{"formula": "HfZr2N3", "sg": "P-3m1", "xc": "r2SCAN", "formation energy [eV/atom]": -2.0}
{"formula": "Ti5ZrN6", "sg": "P-3m1", "xc": "PET-OMat-S (machine-learned potential)", "formation energy [eV/atom]": -1.8}
{"formula": "GaAlNSb", "sg": "P3m1", "xc": "vdW-DF-cx", "formation energy [eV/atom]": -0.2}
{"formula": "hexagonal tungsten trioxide", "sg": "P6/mmm", "xc": "PBEsol", "remark": "doubtful: it includes the strain energy of another functional's geometry", "formation energy [eV/atom]": -2.2, "measured": "WO3 (P21/c): formation enthalpy = -842.9 kJ/mol"}
{"formula": "ordered Sc0.6In0.2Ga0.2N", "sg": "Cm", "xc": "PBE", "remark": "doubtful: it includes the strain energy of another functional's geometry", "formation energy [eV/atom]": -1.2}
{"formula": "Co3Au3Sn2", "sg": "P-6m2", "xc": "PBEsol", "formation energy [eV/atom]": 0.2}
{"formula": "Ti3S2Se2Te2", "sg": "C2/m", "xc": "rev-vdW-DF2", "formation energy [eV/atom]": -1.1}
{"formula": "Ge4S3Se", "sg": "R-3m", "xc": "WC", "remark": "doubtful: it includes the strain energy of another functional's geometry", "formation energy [eV/atom]": -0.3}
{"formula": "Sn4Ta4C5Ge3", "sg": "P3m1", "xc": "rev-vdW-DF2", "formation energy [eV/atom]": 0.4}
{"formula": "TiMo2ReS8", "sg": "P3m1", "xc": "PBE+D3(BJ)", "formation energy [eV/atom]": -0.9}
{"formula": "ordered ReS0.5Se1.5", "sg": "P3m1", "xc": "MACE-MPA-0 (machine-learned potential)", "remark": "doubtful: it includes the strain energy of another functional's geometry", "formation energy [eV/atom]": -0.1}
{"formula": "PtPdGeSi", "sg": "Cm", "xc": "PBE", "remark": "doubtful: it includes the strain energy of another functional's geometry", "formation energy [eV/atom]": -0.5}
{"formula": "CSiO4", "sg": "C222_1", "xc": "PBEsol", "formation energy [eV/atom]": -1.9}
{"formula": "orthorhombic BaCl2", "sg": "Pnma", "xc": "PBE+D3(BJ)", "formation energy [eV/atom]": -2.8, "measured": "formation enthalpy = -859.8 kJ/mol, or -2.97 eV/atom (C23, 298 K)"}
{"formula": "In2Te2S", "case": "2D sheet", "xc": "PBEsol", "remark": "doubtful: it includes the strain energy of another functional's geometry", "formation energy [eV/atom]": -0.2}
{"formula": "antimony telluride", "sg": "R-3m", "xc": "r2SCAN+D4", "formation energy [eV/atom]": -0.1, "measured": "formation enthalpy = -56.5 kJ/mol (rhombohedral, 298 K)"}
{"formula": "BaSrTiPbO6", "sg": "Pmm2", "xc": "SevenNet-0 (machine-learned potential)", "formation energy [eV/atom]": -2.4}
{"formula": "WVSiN", "sg": "Pmm2", "xc": "PBE", "remark": "doubtful", "formation energy [eV/atom]": -0.3}
{"formula": "RbPbInP2", "sg": "P-4m2", "xc": "PET-MAD-S 1.6 (machine-learned potential)", "formation energy [eV/atom]": -0.2}
{"formula": "MAX-phase Hf2AlC", "xc": "r2SCAN", "formation energy [eV/atom]": -0.8}
{"formula": "CoCu2Ag3In6", "sg": "P2/m", "xc": "PBE", "formation energy [eV/atom]": 0.0}
{"formula": "ZrTa2Ge3", "sg": "P-3m1", "xc": "r2SCAN", "remark": "doubtful: it includes the strain energy of another functional's geometry", "formation energy [eV/atom]": -0.2}
{"formula": "In4Ga2P3As3", "sg": "Cm", "xc": "r2SCAN", "remark": "doubtful: it includes the strain energy of another functional's geometry", "formation energy [eV/atom]": -0.4}
{"formula": "PbSi3C2Ge2", "sg": "P3m1", "xc": "PBE", "remark": "doubtful: it includes the strain energy of another functional's geometry", "formation energy [eV/atom]": 0.6}
{"formula": "Hf2Zr3Se10", "sg": "I4/mmm", "xc": "PBE", "formation energy [eV/atom]": -1.0}
{"formula": "LaFeLu2O6", "sg": "Amm2", "xc": "PW91", "remark": "doubtful: it includes the strain energy of another functional's geometry", "formation energy [eV/atom]": -3.0}
{"formula": "Tl3CrO3", "sg": "I-43m", "xc": "PBE+U", "formation energy [eV/atom]": -1.1}
{"formula": "Lu2ScAlO6", "sg": "I4/m", "xc": "PBEsol", "formation energy [eV/atom]": -3.3}
{"formula": "Fe3MnNi2B6", "sg": "Amm2", "xc": "PBE", "formation energy [eV/atom]": -0.4}
{"formula": "PbSi4C5", "sg": "I-4", "xc": "PET-OMat-S (machine-learned potential)", "formation energy [eV/atom]": 0.1}
{"formula": "ReNa2Cl6", "sg": "R-3", "xc": "rVV10", "remark": "not the ground state", "formation energy [eV/atom]": -1.4}
{"formula": "HfSeTe", "sg": "P3m1", "xc": "PET-MAD-S 1.6 (machine-learned potential)", "remark": "doubtful: it includes the strain energy of another functional's geometry", "formation energy [eV/atom]": -1.3}